crystal & space group & system & functional & remark & result & measured \\
\hline
Sr3PbF8 & Cmmm & on the lattice of Ca3PbF8 & LDA (VWN) & - & calculated E_gap 5.02 eV & - \\
Ag₂Sn₂C₃ & R3m & - & SevenNet-l3i5 (machine-learned potential) & - & V/N 16.0 Å³/atom & - \\
TiVWN₃ & P3m1 & - & PBE & - & density 9.412 g/cm^3; ⟨d_NN⟩ 2.097 Å; unit-cell edge length a 2.945 Å; lattice parameter c 7.625 Å; mean distance between the tungsten site and the 6 closest atoms 2.183 Å & - \\
β-Si₃N₄ & - & started as P63 & LDA & - & mean high-frequency relative permittivity 4.301 & electronic permittivity = 4 \\
PdCo₃GeSi₃ & R3 & +2% biaxial strain in the (0001) plane & PBE & - & V/N 12.4 Å³/atom & - \\
W₄Se₅Te₃ & Pm & - & PET-OMat-S+D3(BJ) (machine-learned potential) & - & heat of formation -0.36 eV/atom & - \\
CoPb & Pm-3m & on the lattice of CoSn & PET-OMat-S (machine-learned potential) & - & compression modulus 152 GPa & - \\
PbCdTe2 & P3m1 & at 1 GPa & PBE & - & electron band mass 0.29 mₑ & - \\
Pt9Al2Ge & P-3m1 & on the lattice of Ni9Al2Ge & PBE & - & density of states within about 0.4 eV of the Fermi energy 0.289 states/eV per atom & - \\
PdIr & R-3m & +2.4% biaxial strain in the (0001) plane & PW91 & doubtful: the average over energy may be far from the value at the Fermi level itself, and can even change the other way & density of states within about 0.2 eV of the Fermi energy 1.181 states/eV per atom & - \\
LiMg6GaO8 & P4/mmm & -2% uniaxial strain along [110] & PBE & - & strain energy 3.562 meV atom⁻¹; applied uniaxial stress (σ > 0 for tension) -5.831 GPa & - \\
NiCu₂Al₅ & Pmm2 & on the lattice of NiAg2Al5 & PBEsol & - & ⟨d_NN⟩ 2.557 Å; mean distance between the copper site and the 12 closest atoms 2.777 Å & - \\
fluorite ZrO₂ & - & - & rev-vdW-DF2 & - & V/N 11.0 Å³/atom & volume = 11.34 Å³/atom (diffraction) \\
CsCl-type PbTe & - & - & GFN1-xTB (tight binding) & - & V/N 25.5 Å³/atom & PbTe (Fm-3m): volume = 33.60 Å³/atom (diffraction) \\
PbAl₂SnO₆ & P3̄m1 & - & vdW-DF-cx & - & density of states within about 0.2 eV of the Fermi energy 0.114 states/eV per atom & - \\
Zn2SSe & P-4m2 & +3% biaxial strain in the (100) plane, other dimensions held & PBEsol & - & strain energy 17.51 meV atom⁻¹; mean in-plane stress (negative in compression) 4.429 GPa & - \\
Hf₅Nb₃N₈ & P2/m & - & PBE & - & V/N 11.4 Å³/atom & - \\
RhCuAl₂ & P4mm & +1% biaxial strain in the (001) plane & r2SCAN & - & density of states within about 0.2 eV of the Fermi energy 0.429 states/eV per atom; average Fermi velocity 4.956 10⁵ m/s & - \\
VCrCl6 & - & sheet & HSE06 & - & largest single-site spin moment (m_max) 2.763 μ_B & - \\
HfTi₂Ni₃Sn₃ & Imm2 & +1.6% uniaxial strain along [001] & SevenNet-0+D3(BJ) (machine-learned potential) & - & strain energy 2.049 meV atom⁻¹; applied uniaxial stress (σ > 0 for tension) 2.312 GPa & - \\
orthorhombic FeB₄ & - & - & r2SCAN & - & density of states within about 0.4 eV of the Fermi energy 0.337 states/eV per atom & - \\
Li₂PbIn & P4/mmm & P4/mmm order with 67% unlike pairs & LDA & doubtful & density of states within about 0.4 eV of the Fermi energy 0.329 states/eV per atom & - \\
In3Se2S & Cm & +2% biaxial strain in the (100) plane, other dimensions held & PBE0@PBE & doubtful: the step to a band edge, which was taken from another method's bands, may not hold here & calculated E_g (direct) 1.444 eV & - \\
In3GaTeSe3 & Cm & +2% uniaxial strain along [001] & LDA & - & V/N 28.9 Å³/atom & - \\
ScGa3O6 & R3 & - & GFN1-xTB (tight binding) & without LO-TO splitting & maximum zone-center phonon frequency (no LO-TO splitting) 591 1/cm & - \\
B1 ZnO & - & - & PBE+D3(BJ) & - & heat of formation -1.33 eV/atom & ZnO (zincite, P63mc): formation enthalpy = -348.28 kJ/mol (298 K) \\
Hf5N5O2 & C2/m & - & SevenNet-0 (machine-learned potential) & - & heat of formation -2.15 eV/atom & - \\
Ni₃CdGe₄Se₈ & Pm & - & PW91 & doubtful: it includes the strain energy of another functional's geometry & heat of formation -0.08 eV/atom & - \\
Fe₂PtMn₉ & P4/mmm & +1.5% uniaxial strain along [100] & SevenNet-0 (machine-learned potential) & - & strain energy 0.352 meV atom⁻¹; applied uniaxial stress (σ > 0 for tension) 0.709 GPa & - \\
GeBr₄ & P4̄3m & +4.5% biaxial strain in the (001) plane & r²SCAN+D3(BJ) & doubtful & electron band mass 0.66 mₑ & - \\
NaYBi₆ & P4/mmm & at 3 GPa & PET-OMAD-S (machine-learned potential) & - & V/N 27.6 Å³/atom & - \\
MnSnSe3 & R3 & -2% uniaxial strain along [0001] & WC & - & density of states within about 0.2 eV of the Fermi energy 0.417 states/eV per atom; spin polarisation near the Fermi level 15.78 %; largest single-site spin moment (m_max) 4.008 μ_B & - \\